First-principles data

As measured, AsGa (P63mc) has a = 3.989, c = 6.564 Å (powder). As measured, AsGa (cubic, F-43m) has a density of 5307 kg/m³ (single crystal). PBEsol predicts that wurtzite AsGa has a lattice constant a of 4.011 Å, a lattice constant c of 6.608 Å, a density of 5.218 g/cm³, a mean distance to the nearest neighbour of 2.461 Å and a shortest distance between two atoms of 2.461 Å.

LDA gives a chromium-for-cobalt substitution in rhombohedral C2CoFeO6 in No. 148 (1 in every 4 substituted) a lattice constant a of 4.598 Å, a lattice constant c of 14.33 Å, a mean distance from the doped site to its 6 nearest neighbours of 1.980 Å and a change in volume per atom of -0.155 %.

PBE gives a tellurium-for-phosphorus substitution in orthorhombic CuIMgP in No. 25 (25% Te doping) a lattice constant a of 3.839 Å, a lattice constant b of 4.410 Å, a lattice constant c of 6.505 Å, a mean distance from the doped site to its 4 nearest neighbours of 2.707 Å and a change in volume per atom of 4.624 %.

PBE gives a gallium-for-silicon substitution in tetragonal GeSiW in No. 107 (1 in every 9 substituted) a lattice constant a of 3.291 Å, a lattice constant c of 8.116 Å, a mean distance from the doped site to its 10 nearest neighbours of 2.715 Å and a change in volume per atom of 0.630 %.

PBEsol predicts that rhombohedral Al3Co3NbTi in No. 166 has a lattice constant a of 5.355 Å and a lattice constant c of 12.73 Å.

r2SCAN+D3(BJ) predicts that I substituting for Te (next to 3 Ta) in TaMoSe2Te2 in P3m1 (1 in 8) has a lattice constant a of 3.492 Å, a lattice constant c of 13.55 Å and a change in volume per atom of 0.167 %.

As measured, GeTe (R3m) has a = 4.16, c = 10.677 Å (powder XRD). PBE predicts that rhombohedral GeTe has a lattice constant a of 4.219 Å and a lattice constant c of 10.91 Å.

PBEsol gives TaCu in R-3m a lattice constant a of 2.760 Å, a lattice constant c of 13.69 Å, a density of 13.48 g/cm³, a mean distance to the nearest neighbour of 2.760 Å and a shortest distance between two atoms of 2.760 Å.

r²SCAN gives rhombohedral ordered SnS1.25Se0.75 in No. 160 a lattice constant a of 7.493 Å and a lattice constant c of 18.53 Å.

PBEsol gives tetragonal ordered Na0.5Li0.5Cl in No. 123 a lattice constant a of 3.796 Å and a lattice constant c of 5.365 Å.

PBEsol gives monoclinic AsGa3P2 in No. 4 a lattice constant a of 3.884 Å, a lattice constant b of 6.402 Å and a lattice constant c of 10.27 Å.

PBE gives SrPb in P21/m a lattice constant a of 5.121 Å, a lattice constant b of 4.691 Å, a lattice constant c of 6.719 Å, a density of 6.559 g/cm³, a mean distance to the nearest neighbour of 3.326 Å and a mean distance from Sr to its 9 nearest neighbours of 3.689 Å.